First-principles data

ordered Hg$_{0.75}$Zn$_{0.25}$Te [R3m, no. 160] was studied in Stillinger-Weber (force field) (remark: without LO-TO splitting), where its maximum zone-center phonon frequency (no LO-TO splitting) equals 262 cm⁻¹. Within OFR2, Y$_2$MoNbSi$_2$ [P-4m2, no. 115] is found to have a calculated band gap of 0.00 eV. BaZrF6 [Cmme] (+1.5% biaxial strain in the (001) plane) was studied in DFT-HSE06, where its mean atomic volume equals 15.3 Å^3/atom. In experiments on unstrained BaZrF6 (Cmme), the volume is 15.02 Å³/atom (293 K, diffraction). Within DFT-r2SCAN, CsHF [C2/m, no. 12] (at 3 GPa) is found to have an ε$_s$ of 5.3. CuAu-ordered CuInS$_2$ [P-4m2, no. 115] (+3% biaxial strain in the (100) plane) was studied in DFT-PBEsol, where its wavenumber of the lowest-lying optical phonon at the Brillouin zone centre (negative if imaginary) equals 67.78 cm⁻¹. Within DFT-r2SCAN, YScInN$_3$ [P3m1, no. 156] (-2.25% biaxial strain in the (10-10) plane, other dimensions held) is found to have a total energy per atom referenced to zero strain of 20.25 meV per atom and an average in-plane stress (σ$_{xx}$ + σ$_{yy}$)/2 (tensile > 0) of -11.38 GPa. ordered Ga$_{0.4}$Al$_{0.6}$Sb [R3m, no. 160] (at 4 GPa) was studied in DSH, where its calculated band gap equals 1.52 eV. CsRbCaCl$_4$ [I4mm, no. 107] was studied in TASK (remark: doubtful), where its hole conductivity effective mass (directional harmonic mean) equals 3.744 m_0. SnSi2Ge2 [Cm] was studied in DFT-HSE06, where its calculated smallest valence-to-conduction band gap at the same k-point equals 1.064 eV. NbWSi2C4 [P3m1] was studied in DFT-r2SCAN (remark: without LO-TO splitting), where its maximum zone-center phonon frequency (no LO-TO splitting) equals 818 cm⁻¹. Within PET-OMat-S+D3(BJ) (machine-learned potential), stannite Cu$_2$CdGeSe$_4$ (+1.6% uniaxial strain along [100]) is found to have a mean atomic volume of 22.9 Å^3/atom. VTi$_2$SiC$_4$ [P3m1, no. 156] was studied in DFT (LDA), where its N(E) within ~0.2 eV of E$_F$ equals 0.373 states/eV per atom.